DFT results

CdInS<sub>2</sub>Cl (P2/m, no. 10); MACE-MPA-0 (machine-learned potential) (remark: without LO-TO splitting); highest zone-center phonon 328 cm-1
CaZnCl<sub>4</sub>, nanosheet; HSEsol; calculated band gap 5.74 eV
GeSi3C3Sn (P3m1), -0.5% uniaxial strain along [1-100]; GFN1-xTB (tight binding); volume 14.3 Å³/atom
orthorhombic strontium hydride; r²SCAN; volume 14.9 Å³/atom [lab value: volume = 14.93 Å³/atom (293 K, diffraction)]
WMoSe<sub>4</sub>, nanosheet, keeping the WMoS<sub>4</sub> lattice; HSE06@PBE; ionization potential 5.20 eV
strontium titanate (Amm2, no. 38); GGA-PBEsol; energy relative to the P4mm structure 0.05 meV/atom
InSbSeTe<sub>2</sub>, nanosheet; GGA-PBE (remark: doubtful); electron affinity 5.10 eV
wurtzite magnesium telluride, (10-10) in-plane biaxial strain of +3%; GGA-PBEsol; hole mass (harmonic mean over directions) 0.460 m_e
10H-zinc sulfide, (0001) in-plane biaxial strain of +1.6%; r²SCAN; lattice constant a 3.870 Å; lattice constant c 30.84 Å; density 4.045 g/cm³; mean distance to the nearest neighbour 2.338 Å; shortest distance from S to its first shell of neighbours 2.337 Å; longest distance from S to its first shell of neighbours 2.357 Å [lab value: unstrained ZnS (wurtzite 10H, P63mc): a = 3.824, c = 31.2 Å; unstrained ZnS (wurtzite, P63mc): density = 4.088 g/cm³]
Al<sub>4</sub>PAs<sub>3</sub> (Cm, no. 8); PW91; hole mass (harmonic mean over directions) 0.258 m_e; shear modulus (Hill average) 42.18 GPa; Young's modulus (Hill average) 105.8 GPa; Poisson's ratio (Hill average) 0.254; Vickers hardness (empirical estimate) 6.370 GPa
cubic rubidium lead bromide, at p = 2 GPa; PET-OMat-S (machine-learned potential); volume 39.2 Å³/atom
Li<sub>4</sub>OS (P-43m, no. 215); PBEsol+D3(BJ) (remark: without LO-TO splitting); highest zone-center phonon 764 cm-1
HfNbO4 (No. 166), under biaxial strain of -1% in the (0001) plane; PET-OMat-S (machine-learned potential); volume 10.7 Å³/atom
NaAg<sub>2</sub>PS<sub>4</sub> (P-42<sub>1</sub>m, no. 113); DFT-LDA; highest zone-centre vibration of the computed cell 530.3 cm⁻¹; energy relative to the I-42m order 49.78 meV/atom
SnSSe (P63mc), -0.8% biaxial strain in the (0001) plane; PBE+D3(BJ); lattice constant a 3.724 Å; lattice constant c 11.87 Å; density 5.355 g/cm³; mean distance to the nearest neighbour 2.635 Å; shortest distance from Sn to its first shell of neighbours 2.606 Å; longest distance from Sn to its first shell of neighbours 2.694 Å
In3Ga2AlP6 (Cm); r²SCAN; formation energy -0.45 eV/atom
In<sub>2</sub>NP (P3m1, no. 156); MACE-MPA-0 (machine-learned potential); volume 20.6 Å³/atom
diamond cubic silicon (Fd-3m, no. 227); GGA-PBEsol; calculated band gap 0.47 eV [lab value: band gap = 1.12 eV (cubic, 298 K)]
gallium(II) sulfide, nanosheet; PBE+D3(BJ); ionization potential 6.31 eV
FeCo<sub>2</sub>Ni (R-3m, no. 166); EAM (force field); shear modulus (Hill average) 57.09 GPa; Young's modulus (Hill average) 153.5 GPa; elastic constant C11 280.6 GPa; elastic constant C12 121.6 GPa; elastic constant C13 92.32 GPa; elastic constant C33 304.7 GPa
WTiO<sub>4</sub> (Cmmm, no. 65), (010) in-plane biaxial strain of +1%; GGA-PBE; density of states within about 0.2 eV of the Fermi level 0.616 states/eV per atom
manganese sulfide (Cmc2<sub>1</sub>, no. 36); GGA-PBEsol; volume 19.3 Å³/atom [lab value: MnS (F-43m): volume = 21.95 Å³/atom (diffraction)]
Pd<sub>5</sub>GaAs (P4/mmm, no. 123); GGA-PBEsol; volume 15.1 Å³/atom
B2 RhAl (Pm-3m); WC; density of states within about 0.2 eV of the Fermi level 0.289 states/eV per atom; mean Fermi velocity 5.459 10⁵ m/s
hexagonal close-packed lithium; GGA-PBEsol (remark: without LO-TO splitting); highest zone-center phonon 319 cm-1
AuCrS2 (R3m); GGA-PBE; volume 18.2 Å³/atom [lab value: volume = 18.78 Å³/atom (diffraction)]
CoCu5Sn6 (R-3), -1.5% biaxial strain in the (0001) plane; GGA-PBE; volume 18.5 Å³/atom
YAuO<sub>3</sub> (R32, no. 155), keeping the YInO<sub>3</sub> lattice; GGA-PBEsol; calculated band gap 0.00 eV
Mo<sub>2</sub>Co<sub>3</sub>Si Laves phase; GGA-PBE; formation energy -0.30 eV/atom
Cu<sub>2</sub>AlGaO<sub>4</sub> (P-3m1, no. 164); r²SCAN; elastic constant C33 557.0 GPa; elastic constant C44 36.85 GPa; Poisson's ratio (Hill average) 0.316; longitudinal speed of sound in a polycrystal 7.019 km/s; transverse speed of sound in a polycrystal 3.643 km/s; elastic Debye temperature 556.2 K
WMoGeSi3 (Pm), +1% biaxial strain in the (001) plane; optB88-vdW; density of states within about 0.4 eV of the Fermi level 0.152 states/eV per atom
α-LiAlO2 (R-3m), -0.5% uniaxial strain along [0001]; GW (G₀W₀@PBE); calculated smallest direct gap 9.412 eV